First-principles data

DFT-PBEsol gives AlAs2In3N2 (space group Pmm2, No. 25) a mean atomic volume of 19.5 Å^3/atom.
PET-OMat-S (machine-learned potential) predicts that FeRh2In (space group P4/mmm) (P4/mmm order with 67% unlike pairs) has a mean atomic volume of 15.3 Å^3/atom.
DFT-PBEsol predicts that As2Ga3InN2 (space group Cm, No. 8) (pressurized to 3 GPa) has a mean atomic volume of 17.0 Å^3/atom.
Measurements on unstrained AgAlSe2 (I-42d) find a volume of 23.83 Å³/atom (diffraction). r2SCAN+D3(BJ) predicts that silver aluminium selenide (space group P-4m2, No. 115) ((001) in-plane biaxial strain of -3%) has a mean atomic volume of 23.6 Å^3/atom.
rVV10 gives HfS2Se4Zr2 (space group P3m1, No. 156) ((0001) in-plane biaxial strain of +1.5%) a mean atomic volume of 25.5 Å^3/atom.
SevenNet-0 (machine-learned potential) predicts that BaPt3Si (space group P4/nmm) has a mean atomic volume of 20.8 Å^3/atom.
MACE-MPA-0+D3(BJ) (machine-learned potential) predicts that BrI2 (space group C2, No. 5) (-0.5% [100] uniaxial strain) has a mean atomic volume of 41.1 Å^3/atom.
rMS-RPBEl gives Au2Pt7 (space group P-31m, No. 162) a mean atomic volume of 15.4 Å^3/atom.
In experiments on MgO (Fm-3m) at ambient pressure, the volume is 9.34 Å³/atom (diffraction). MACE-MPA-0 (machine-learned potential) gives MgO (space group Pm-3m) (at 4 GPa) a mean atomic volume of 8.9 Å^3/atom.
Experiment gives SbPOCl8 (Pnma) at ambient pressure a volume of 26.86 Å³/atom (diffraction). r2SCAN+D3(BJ) gives SbPOCl8 (space group Pnma) (at 1.5 GPa) a mean atomic volume of 23.8 Å^3/atom.
DFT-PBEsol predicts that CuSr (space group P6_3/mmc, No. 194) has a mean atomic volume of 29.8 Å^3/atom.
DFT-PBEsol predicts that Hg8SeTe7 (space group Pmm2, No. 25) ((001) in-plane biaxial strain of -1.2%) has a mean atomic volume of 33.6 Å^3/atom.
rev-vdW-DF2 predicts that Mo3S5TaTe3 (space group Pm, No. 6) has a mean atomic volume of 21.0 Å^3/atom.
DFT-HSE06 predicts that AsGaInP (space group Pmm2, No. 25) ((001) in-plane biaxial strain of -0.8%) has a mean atomic volume of 24.0 Å^3/atom.
EAM (force field) gives CoFeZr2 (space group P4/mmm, No. 123) a mean atomic volume of 15.8 Å^3/atom.
DFT-PBEsol predicts that BaLaAgSe3 (space group P21/m) has a mean atomic volume of 29.1 Å^3/atom.
Experiment gives unstrained KNbO3 (P4mm) a volume of 12.98 Å³/atom (diffraction). DFT (LDA) predicts that cubic potassium niobium oxide (+1% [001] uniaxial strain) has a mean atomic volume of 12.5 Å^3/atom.
DFT-r2SCAN gives F2FeO8P2V (space group P-1, No. 2) a mean atomic volume of 11.5 Å^3/atom.
DFT-PBEsol predicts that Cd6S3Se4Sn (space group Cm, No. 8) ((001) in-plane biaxial strain of +1%) has a mean atomic volume of 21.9 Å^3/atom.
DFT-PBEsol predicts that AuNiPd4Sn2 (space group Pmmm, No. 47) has a mean atomic volume of 15.6 Å^3/atom.
Measurements on KUCuS3 (Cmcm) find a volume of 23.66 Å³/atom (293 K, diffraction). DFT (LDA) predicts that KUCuS3 (space group Cmcm) has a mean atomic volume of 21.6 Å^3/atom.
MACE-MPA-0 (machine-learned potential) predicts that Al6O12Te (space group R-3, No. 148) has a mean atomic volume of 9.3 Å^3/atom.
DFT-PBEsol predicts that Cd7SSe5Te (space group R3m, No. 160) has a mean atomic volume of 22.6 Å^3/atom.
DFT-PBEsol gives Ag2BaPd (space group Cmcm, No. 63) ((100) in-plane biaxial strain of +0.8%) a mean atomic volume of 24.0 Å^3/atom.